Simulation summary

- YFe$_{4}$Sn$_{6}$, slab model of the (001) surface, slab thickness of about 9 Å, surface indexed in the ordered cell: HSE06 hybrid DFT calculated electronic band gap 0.0 eV
- LuSb5TeO12 (P1, triclinic): HSE06+D3 calculated electronic band gap 3.7 eV
- (10$\bar{1}$0)-oriented B8 AlP surface, thickness t = 9.3 Å: DFT-LDA calculated electronic band gap 0.0 eV; vs experimental value: bulk AlP (F-43m): band gap = 2.4 eV (300 K)
- orthorhombic perovskite KNbO$_{3}$: r2SCAN meta-GGA calculated electronic band gap 2.5 eV
- (11$\bar{2}$0)-oriented TiIrGe surface (P$\bar{6}$m2, #187), thickness t = 8.5 Å: r2SCAN meta-GGA calculated electronic band gap 0.0 eV; vs experimental value: bulk TiIrGe (Pnma): band gap = 0 eV (a metal, no gap)
- (10$\bar{1}$0)-oriented MnCo surface (P$\bar{3}$m1, #164), thickness t = 6.3 Å: AM05 (remark: doubtful) calculated electronic band gap 0.0 eV
- V$_{6}$GaNi (Pm$\bar{3}$, #200): PBEsol+DMFT calculated electronic band gap 0.0 eV
- TiCoGe, (10-10) film, about 10 Å thick (on the ordered crystal's own axes): HSE06 hybrid DFT calculated electronic band gap 0.0 eV
- Rb2NaRhCl6 (P-3m1): SG4 calculated electronic band gap 1.8 eV
- (11$\bar{2}$0)-oriented Ti$_{2}$Mo$_{3}$ surface (R$\bar{3}$m, #166), thickness t = 8.8 Å: DFT-LDA calculated electronic band gap 0.0 eV
- TlCuSe (P4/nmm, #129), two-dimensional structure, 2L: HSE12s calculated electronic band gap 0.8 eV; vs experimental value: TlCuSe (P4/nmm): band gap = 0.56 eV (polycrystal, doped, Arrhenius fit of Hall carrier density)
- (100)-oriented V$_{7}$Co surface (I4/mmm, #139), thickness t = 4.1 Å: HSE12s calculated electronic band gap 0.0 eV
- (010)-oriented AgBi$_{2}$S$_{3}$F surface (P2$_{1}$/m, #11), thickness t = 9.8 Å: HSEsol+SOC calculated electronic band gap 1.5 eV
- L12 SnNi$_{3}$ (Pm$\bar{3}$m, #221): r2SCAN meta-GGA calculated electronic band gap 0.0 eV; vs experimental value: SnNi3 (P63/mmc): band gap = 0 eV (a metal, no gap)
- (010)-oriented Pd$_{8}$GaTe$_{2}$ surface (P$\bar{1}$, #2), thickness t = 12.0 Å: HSE06 hybrid DFT calculated electronic band gap 0.0 eV
- (110)-oriented CsIF surface (I4/mmm, #139), thickness t = 12.3 Å: DFT (PBEsol) calculated electronic band gap 2.1 eV